Simulation summary

Formula	Space group	System	Method	Volume [Å³ per atom]	experimental value
YHf2CuGa2	Cmcm	-	DFT-r2SCAN	19.6	-
TaTe$_2$Br$_6$	C2/m	-	DFT-r2SCAN	39.9	TaTe2Br6 (P-1): volume 32.77 Å³/atom (diffraction)
Cs$_2$RbHgF$_5$	Pmc2$_1$	-	DFT-r2SCAN	23.1	-
Lu$_2$Ni$_6$Zn$_{11}$	R$\bar{3}$m	spin polarization neglected	DFT-r2SCAN	13.9	-
Cs$_2$HfF$_6$	P$\bar{3}$m1	-	DFT-HSE06	20.5	volume 19.65 Å³/atom (diffraction)
Na$_3$NiF$_6$	P2$_1$/m	-	r²SCAN+U	12.0	Na3NiF6 (P21/c): volume 12.11 Å³/atom (diffraction)
KO7SbZn4	P63mc, #186	-	DFT-r2SCAN	12.5	volume 12.50 Å³/atom (293 K, diffraction)
LaMgAuSb$_2$	P3m1	-	PBE0	27.8	-
BiFeO3	Pna21	-	DFT-r2SCAN	13.5	BiFeO3 (R3c): volume 12.36 Å³/atom (296 K, diffraction)
CrSCl	I4$_1$md	-	DFT-PBE	20.4	-
NiFe2TiO6	Imma	-	r²SCAN+U	10.9	-
MoGeSi	P4/nmm	-	DFT-r2SCAN	14.2	-